Simulation summary

## CsGeO6I (space group P312)
SevenNet-0 (machine-learned potential) results
volume: 17 Å³ per atom

## BaSr₃Co₂Pd₂N₂ (space group No. 69)
GGA-PBEsol results
volume: 20 Å³ per atom

## GaIn₃As₄ (space group No. 164)
HSE12s results
volume: 22 Å³ per atom

## Ba₂TaSnO₆ (space group No. 123), -1.5% strain applied along the [110] axis
r²SCAN results
volume: 14 Å³ per atom

## SrBaO4 (space group C2/m)
r²SCAN results
volume: 15 Å³ per atom

## C₆N₄ (TCNE) (space group No. 14), 0.5 GPa
PET-OMat-S+D3(BJ) (machine-learned potential) results
volume: 15 Å³ per atom

## Au₃Ag (space group No. 187)
EAM (force field) results
volume: 17 Å³ per atom

## BeCu₂SnTe₄ (space group No. 121)
r²SCAN results
volume: 27 Å³ per atom

## CdSbO₂F (space group No. 11), under biaxial strain of +1% in the (100) plane
r2SCAN+D3(BJ) results
volume: 15 Å³ per atom

## SnO2 (space group C2/m)
r²SCAN results
volume: 14 Å³ per atom
experimental value: SnO2 (P42/mnm): volume = 11.91 Å³/atom (diffraction)

## Rb₂GaH₅ (space group No. 107)
HISS results
volume: 18 Å³ per atom

## Ir₆Zn₃ZrAl₂ (space group No. 71), under biaxial strain of -1.5% in the (100) plane
GGA-PBEsol results
volume: 14 Å³ per atom

## Y₂BiO₂ (space group No. 139), +4.5% strain applied along the [100] axis
HISS results
volume: 20 Å³ per atom

## KNa₂P (space group No. 59), under biaxial strain of -0.75% in the (001) plane
HSE results
volume: 28 Å³ per atom

## NiAsSe (space group No. 31)
GGA-PBEsol results
volume: 17 Å³ per atom
experimental value: NiAsSe (P213): volume = 16.66 Å³/atom (diffraction)

## Au4Si (space group I-42m)
GGA-PBEsol results
volume: 18 Å³ per atom